First-principles data

[PBE0@PBE] ordered Sn0.75Ge0.25O2 (Pmmm), strained +0.75% in shear between [001] and [010]: calculated band gap = 2.86 eV
[r²SCAN] Sn3Hf2O10 (Cmmm): calculated band gap = 3.17 eV
[LDA+SOC] In3P2As (P3m1): calculated band gap = 0.00 eV
[r²SCAN] GaS (gallium monosulfide) (R-3m): calculated band gap = 1.91 eV; vs experiment: GaS (3-layer polytype, R-3m): band gap 2.55 eV (film, room-temperature photoluminescence)
[GGA-PBEsol] Nb6AsP5 (Imm2): calculated band gap = 0.00 eV
[GW (G0W0 from PBE)] wurtzite AlN (P63mc), -1.5% uniaxial strain along [11-20]: calculated band gap = 5.90 eV; vs experiment: unstrained AlN (2H, P63mc): band gap 6.2 eV (direct)
[SCAN] MoWS2Se2, freestanding sheet: calculated band gap = 1.57 eV
[LDA] CuIn2Cl3 (P-3m1): calculated band gap = 0.00 eV